DFT results

Formula, Symmetry, System, Theory, Remark, Result, expt.
orthorhombic C₂Co₂Ni₂Rh, "Pbam, #55", -, PBE, -, volume 10.3 Å³ per atom, -
trigonal ordered MoS₁.₅Te₀.₅, "P3m1, #156", P3m1 order with 14% unlike pairs, rev-vdW-DF2, -, lattice constant a 3.255 Å; lattice constant c 12.74 Å; density 5.905 g/cm³; mean distance to the nearest neighbour 2.470 Å, -
tetragonal IOY, "P4/nmm, #129", -, PBE+D3(BJ), without LO-TO splitting, highest zone-center phonon 507 cm⁻¹, -
hexagonal AlCoN₂Ti₄, "P6̄m2, #187", at 1.5 GPa, r2SCAN, -, volume 12.2 Å³ per atom, -
Mo3SnS8, Imm2, -, PBE+D3(BJ), -, formation energy -0.67 eV per atom, -
rhombohedral CdSSeSn, "R3m, #160", -, PET-OMAD-S (machine-learned potential), -, volume 23.0 Å³ per atom, -
monoclinic AsLi₂S₄Sc, "C2/m, #12", -, GW (G₀W₀@PBE), -, computed smallest direct gap 2.903 eV, -
cubic Pd₅Zr, "F4̄3m, #216", -, PET-OMat-S (machine-learned potential), -, volume 16.6 Å³ per atom, -
rhombohedral ordered In₀.₅Ga₀.₅P₀.₅As₀.₅, "R3m, #160", -, PBE, -, lattice constant a 4.140 Å; lattice constant c 20.28 Å; density 4.806 g/cm³; mean distance to the nearest neighbour 2.461 Å, -
tetragonal CuSb₂Si, "P4/mmm, #123", at 6 GPa, PBE, -, density of states within about 0.2 eV of the Fermi level 0.473 states/eV per atom, -
orthorhombic ordered HfGe₀.₅Si₀.₅O₄, "Cmmm, #65", -, PBEsol, -, electron effective mass 0.40 electron masses, -
tetragonal GaSSeTl, "P4/mmm, #123", -, PET-OMat-S (machine-learned potential), without LO-TO splitting, highest zone-center phonon 180 cm⁻¹, -
ZrNiSi2, Pmm2, -, PBE, -, density of states within about 0.4 eV of the Fermi level 0.412 states/eV per atom, -
BAs, P63/mmc, +1.5% uniaxial strain along [11-20], GFN1-xTB (tight binding), without LO-TO splitting, highest zone-center phonon 845 cm⁻¹, "unstrained BAs (zinc blende, F-43m): highest zone-centre phonon 698 cm⁻¹ (single crystal, 294 K, Raman spectroscopy)"
orthorhombic Ge₃Si₂Sn, "Imm2, #44", -1.2% biaxial strain in the (001) plane, GFN1-xTB (tight binding), -, volume 24.2 Å³ per atom, -
orthorhombic AuPdSb₄Sn₄, "C222, #21", +1.2% uniaxial strain along [010], PBE, doubtful, density of states within about 0.2 eV of the Fermi level 0.508 states/eV per atom; energy relative to the unstrained cell 0.810 meV/atom, -
RbLaS2, R-3m, -2.4% biaxial strain in the (10-10) plane, PBEsol, -, volume 28.8 Å³ per atom, "unstrained RbLaS2 (R-3m): volume 30.54 Å³/atom (293 K, diffraction)"
tetragonal BaNi₂O₅Sm, "P4/mmm, #123", -, PBE+U, 4f levels left out, "computed gap between filled and empty bands at the mesh's k-points, which can be wider than the band gap (0 if under 0.1 eV) 0.00 eV", -
rhombohedral ordered MnZr₀.₅Ti₀.₅O₃, "R3, #146", -, MACE-MPA-0 (machine-learned potential), -, bulk modulus 150 GPa, -
orthorhombic C₂HfNb, "Fmmm, #69", -, PET-OMat-S (machine-learned potential), -, volume 11.9 Å³ per atom, -
rhombohedral LaGaO3, R-3c, +1.5% biaxial strain in the (0001) plane, r2SCAN, -, computed band gap 4.18 eV, unstrained LaGaO3 (Pnma): band gap 4.4 eV
MnNbBr6, P-31m, -, LDA, doubtful, density of states within about 0.2 eV of the Fermi level 0.355 states/eV per atom; spin polarisation near the Fermi level -79.71 %, -
monoclinic BiGeSbTe₄, "C2/m, #12", -, PBE, -, formation energy 0.00 eV per atom, -
orthorhombic ordered AlAs₀.₂₅Sb₀.₇₅, "Amm2, #38", -, PET-MAD-S 1.6 (machine-learned potential), -, elastic Debye temperature 291.4 K, -
orthorhombic ordered Ta₀.₅Nb₀.₅As₀.₅P₀.₅, "Imm2, #44", at 7.5 GPa, PBE, doubtful, mean Fermi velocity 3.293 10⁵ m/s, -
Ir2Co3, Immm, -0.75% biaxial strain in the (001) plane, PBE, -, "density of states within about 0.2 eV of the Fermi level 1.293 states/eV per atom; spin polarisation near the Fermi level -26.90 %; largest spin moment on one atom 1.643 μB; energy relative to the unstrained cell 2.178 meV/atom; mean in-plane stress, positive in tension -3.572 GPa", -
antiperovskite Fe₃GaN, -, -, PBE, -, spin polarisation near the Fermi level -11.82 %; largest spin moment on one atom 1.816 μB, -
rhombohedral Bi₂FeO₆Sc, "R3, #146", +1.5% uniaxial strain along [0001], PBEsol, not the ground state, computed band gap 0.89 eV, -
rhombohedral As₃Ga₇P₄, "R3, #146", +1% biaxial strain in the (0001) plane, PBEsol, -, volume 21.5 Å³ per atom, -
spinel CoO₄Rh₂, -, -1% biaxial strain in the (001) plane, MACE-MPA-0 (machine-learned potential), -, volume 11.3 Å³ per atom, -
tetragonal CaSSbY, "P4/mmm, #123", -, rev-vdW-DF2, without LO-TO splitting, highest zone-center phonon 267 cm⁻¹, -
tetragonal ordered Hf₀.₅Zr₀.₅GeO₄, "I4̄m2, #119", -, PBE, doubtful: it includes the strain energy of another functional's geometry, formation energy -2.52 eV per atom, -